Computed values

Zn3Mg3Se2Te4 (space group Cm); GGA-PBEsol; calculated smallest direct gap 1.296 eV
calcium squarate (space group I41/amd), uniaxial [100] strain of +1.6%; PBEsol+D3; calculated smallest direct gap 3.973 eV
silicon(IV) oxide (space group Cc); HSE; calculated smallest direct gap 7.421 eV; vs experiment: SiO2 (P42/mnm): optical gap = 8.75 eV (single crystal, 290 K, optical absorption threshold)
In3Ga2BP6 (space group P3m1); HSE; calculated smallest direct gap 0.635 eV
CdAl4P4Te (space group R3m), keeping the CdAl4P4Se lattice; HSE; calculated smallest direct gap 1.716 eV
SnGe3O6 (space group R3); DD-PBE0; calculated smallest direct gap 4.726 eV
indium gallium aluminum nitride (InGa3Al2N6) (space group C222), -3% equibiaxial strain in (001); HSE; calculated smallest direct gap 3.134 eV
molybdenum ruthenium telluride (Mo2RuTe4) (space group P-1); r2SCAN+rVV10; calculated smallest direct gap 0.219 eV
C10H12N2 (space group P21/c), at 0.5 gigapascals; GW (G0W0@r2SCAN); calculated smallest direct gap 6.401 eV
MgAg2SiTeSe3 (space group Cm); PBEsol0; calculated smallest direct gap 2.138 eV
C14H10N2 (space group P21/c); HSE06+D3(BJ); calculated smallest direct gap 3.427 eV
KYIn2Cl6 (space group R3), +3% shear strain between [1-100] and [0001]; DD-RSH-CAM; calculated smallest direct gap 5.921 eV
auric chloride (space group P21/c), +3% equibiaxial strain in (001), other strain components zero; r2SCAN+rVV10; calculated smallest direct gap 1.541 eV
zinc tin selenide (ZnSnSe) (space group R3m), keeping the HgSnSe lattice; HSE; calculated smallest direct gap 0.757 eV
β-indium(II) selenide, uniaxial [0001] strain of -1%; DFT-LDA; calculated smallest direct gap 0.146 eV; vs experiment: unstrained InSe (P63/mmc): band gap = 1.28 eV
yttrium orthoscandate (space group Pnma), uniaxial [001] strain of -2%; HSE12s; calculated smallest direct gap 6.833 eV; median energy of the optical transitions 10.79 eV
InCuGeS3 (space group Ama2), keeping the InCuSnS3 lattice; HSE (remark: doubtful: the result may have an error that comes from the set-up or the analysis); calculated smallest direct gap 1.602 eV
TiSSe (space group I212121), under uniaxial strain of +2% in the [010] direction, other dimensions fixed; GFN1-xTB (tight binding) (remark: doubtful: it relaxed to a cell whose proportions differ from the given one's by over 8%); calculated smallest direct gap 1.021 eV
C6H9N5Pd (space group P-1); DD-r2SCANH; calculated smallest direct gap 6.589 eV
orthorhombic BeSiN2 (space group Pna21), +0.75% biaxial strain in the (001) plane; HSEsol; calculated smallest direct gap 6.570 eV
In3GaPAs3 (space group Cm), +1% equibiaxial strain in (001); evGW@r2SCAN; calculated smallest direct gap 0.509 eV
CH7Ga3O (space group P-1), -1.2% equibiaxial strain in (010); r2SCAN0; calculated smallest direct gap 4.694 eV
Ag3TlZrS4 (space group P-43m); DD-PBE0; calculated smallest direct gap 3.684 eV
C4H12Br6O4Ta2 (space group P-1), -3% equibiaxial strain in (001); HSE06+D3; calculated smallest direct gap 3.642 eV; energy relative to the unstrained cell 2.692 meV/atom; mean in-plane stress, positive in tension -0.873 GPa